crystal, space group, system, method, remark, mean atomic volume [A^3/atom], measured
Ag3Ni5, Fmmm, -1.2% uniaxial strain along [100], PET-OMat-S (machine-learned potential), -, 13.2, -
Mg4LaAl3, P4/mmm, -1% biaxial strain in the (100) plane, DFT-r2SCAN, -, 23.8, -
Ag4F2Se, P2/m, -, DFT-PBEsol, -, 18.0, -
Ge2STe3Zn2, P4/mmm, -, DFT-PBEsol, -, 22.7, -
Al3N2P2Sb, P3m1, -, DFT-PBEsol, -, 15.4, -
antiperovskite La3InN, Pm-3m, -, DFT-r2SCAN, -, 27.1, volume = 26.96 Å³/atom (diffraction)
Al4LuNb2, I4/mmm, -, DFT-r2SCAN, -, 18.1, -
AgCoRu6, P2/m, -, DFT-r2SCAN, doubtful, 13.8, -
SrAuSn2, Cmcm, -1% uniaxial strain along [100], DFT-r2SCAN, -, 27.6, -
HfO, P-62m, -3% uniaxial strain along [11-20], DFT-PBEsol, -, 12.1, -
Al4CN2Se, I-42m, -, DFT-r2SCAN, -, 13.1, -
PtS, P42/mmc, -1.5% biaxial strain in the (001) plane, PET-OMAD-S (machine-learned potential), -, 18.0, unstrained PtS (P42/mmc): volume = 18.36 Å³/atom (diffraction)
LuO3Y, Pnma, +3% biaxial strain in the (100) plane, MACE-MPA-0 (machine-learned potential), -, 14.2, -
AsB4NP2, P3m1, at 10 GPa, DFT-HSE06, -, 10.2, -
LaLuN2, P4/mmm, -, DFT-r2SCAN, -, 16.2, -
FeHf2Sn2Zr4, Amm2, -, DFT-HSE06, -, 21.1, -